Computed values

WC run on aluminum fluoride in Pm-3m, under biaxial strain of +2% in the (001) plane finished: volume per atom = 12 A^3/atom; vs measured: unstrained AlF3 (R-3c): volume 10.90 Å³/atom (diffraction)
GLLB-SC run on spinel cadmium aluminate, -1.6% uniaxial strain parallel to [001] finished: computed Eg = 5.0 eV
PBE run on HfMoN2 in Pmm2 finished: ΔEf = -1.0 eV per atom
EAM (force field) run on η2-AlCu in C2/m, initial symmetry C2/m finished: ΔE relative to P-1 = 0.00 meV/atom
MACE-MPA-0 (machine-learned potential) run on TaTiMo2 in Cmm2 finished: ΔEf = -0.1 eV per atom
Stillinger-Weber (force field) run on Hg4ZnSe5 in I-4m2 finished: volume per atom = 27 A^3/atom
PBEsol run on PtCu2Al in C2/m, +2% uniaxial strain along [100], other dimensions held finished: DOS within ~0.2 eV of EF = 0.301 states/eV per atom, average electron speed at the Fermi level = 8.444 10⁵ m/s
MACE-MPA-0 (machine-learned potential) run on Al2AsSb in P-4m2 finished: volume per atom = 26 A^3/atom